Q: What does PBE give for the (100) surface of TiTaGe2Si2 in C2 (4.2 Å film)?
A: The density of electronic states g(E) within roughly 0.2 eV on either side of the Fermi level is 0.474 states/eV per atom.

Q: What does EAM (force field) give for the (11-20) surface of AlZr in P-6m2 (10.8 Å film)?
A: The E_surf is 1.32 J/m².

Task: estimate the SevenNet-0 (machine-learned potential) result for Al3 B1 Ga2 N12 Sc6 in P31m.
Answer: formation energy -1.24 eV atom⁻¹

Task: estimate the PET-OMat-S (machine-learned potential) result for a (1 0 0)-oriented As1 Ga1 Ni2 surface in Pmn2_1 (6.9 Å film).
Answer: E_surf 1.21 J/m²

Q: What does PBEsol give for F substituting for O (site 4 of 4) in Na2HPO4 in P21 (1 in 16)?
A: The substitution energy E_sub is 2.61 eV.

Task: estimate the PBEsol result for In1 N4 Sc2 Y1 in I-4m2.
Answer: mean atomic volume 12.3 Å3/atom

Q: What does PET-OMat-S+D3(BJ) (machine-learned potential) give for Al1 In1 N2 in P-4m2?
A: The bulk modulus is 160 GPa.

Task: estimate the r²SCAN result for a (1 1 0)-oriented bcc W surface (6.7 Å film) (remark: doubtful: it includes the strain energy of another functional's geometry).
Answer: E_surf 3.64 J/m²
When W (bcc, Im-3m) is measured, the mean surface energy is 2.8 J/m².

Task: estimate the PET-OMAD-S (machine-learned potential) result for Ba4 Cl1 I7 in Pm.
Answer: bulk modulus 21 GPa

Q: What does PBEsol give for the neutral point defect V_Ga in α-GaN (36-atom cell)?
A: The average displacement of first-nearest-neighbor atoms away from the defect site is 0.180 Å and the maximum atomic displacement in the host lattice is 0.215 Å.

Task: estimate the LDA (VWN) result for MnS in Fm-3m (remark: not the ground state).
Answer: density of electronic states g(E) within roughly 0.2 eV on either side of the Fermi level 0.701 states/eV per atom, average vF 5.472 10⁵ m/s, spin polarization around the Fermi energy -25.72 % and maximum local spin moment 3.637 μB
In experiments on it, the ordered moment is 4.54 μB (for Mn, at 4.2 K, by neutron diffraction).

Q: What does PBEsol give for a (0 1 0)-oriented C1 N3 Zr4 surface in C2/m (8.1 Å film)?
A: The density of electronic states g(E) within roughly 0.2 eV on either side of the Fermi level is 0.399 states/eV per atom.

Task: estimate the rev-vdW-DF2 result for an atomically thin sheet of Ge1 Se2 Sn1 in P2_1/m (2 layers).
Answer: calculated lowest direct band-gap energy E_dir 0.874 eV

Task: estimate the WC result for Al2PAs in R3m.
Answer: me* 0.30 m₀

Task: estimate the rev-vdW-DF2 result for Br substituting for Se (site 1 of 6) in NbW3S2Se6 in P3m1 (1 in 18).
Answer: substitution energy E_sub 0.82 eV

Task: estimate the HSE06@PBE result for O1 S1 Zr1 in P2_13.
Answer: calculated energy gap 3.81 eV